Computed values

vacancy-ordered double perovskite Cs₂SnBr₆ (space group Fm3̄m, No. 225), at the r2SCAN+rVV10 geometry; an optimally tuned hybrid with spin-orbit coupling; calculated direct band gap 3.62 eV
SrCd2Sb2 (space group P-3m1); LAK; calculated direct band gap 0.39 eV
CdCl2-type NiCl2 (space group R-3m); MS2; calculated direct band gap 3.15 eV [experimental value: band gap 4.7 eV]
CaSiN2 (space group Pbca); vdW-DF-cx; calculated direct band gap 3.58 eV [experimental value: optical gap 4.16 eV (orthorhombic, powder, diffuse reflection spectrum)]
YbVO4 (space group I41/amd); HSEsol; calculated direct band gap 4.57 eV [experimental value: optical gap 3.79 eV (at an unstated temperature, by optical absorption, on a single crystal)]
BaAg2SnS4 (space group I222), on the r2SCAN structure; CAM-B3LYP; calculated direct band gap 4.62 eV
GaMo4S8 (space group F-43m); HSE06+D3; calculated direct band gap 1.03 eV
Cs₂ZnGe₃Se₈ (space group P2₁2₁2₁, No. 19); hybrid DFT (HSE06); calculated direct band gap 2.47 eV [experimental value: band gap 2.31 eV (orthorhombic)]
chalcopyrite CdSiAs₂; HSEsol; calculated direct band gap 1.54 eV [experimental value: band gap 1.6 eV (chalcopyrite, 298 K)]
Cs₂Cd₃Te₄ (space group Ibam, No. 72), at the r2SCAN+rVV10 geometry; hybrid DFT (HSE06); calculated direct band gap 2.49 eV [experimental value: band gap 2.45 eV (direct)]
spinel Er₂CdS₄, geometry optimized with r2SCAN; DD-RSH-CAM (remark: 4f levels left out); calculated direct band gap 2.66 eV [experimental value: optical gap 1.8 eV (spinel, approximate, optical absorption)]
PbBiO₂Cl (space group Cmcm, No. 63), geometry optimized with r2SCAN; G0W0 from HSE06; calculated direct band gap 3.77 eV [experimental value: optical gap 2.45 eV (at an unstated temperature, by diffuse reflectance, on a powder)]
ThOS (space group P4/nmm); RPBE; calculated direct band gap 1.24 eV [experimental value: optical gap 2.22 eV (at an unstated temperature, by optical absorption, on a single crystal)]
phenakite-type Li₂BeF₄; hybrid DFT (HSE06); calculated direct band gap 9.96 eV
1T-SnS₂; rVV10; calculated direct band gap 1.15 eV [experimental value: smallest direct gap 2.88 eV (optical measurement)]
Rb₂CuVS₄ (space group Fddd, No. 70), at the r2SCAN+rVV10 geometry; r2SCANh; calculated direct band gap 2.43 eV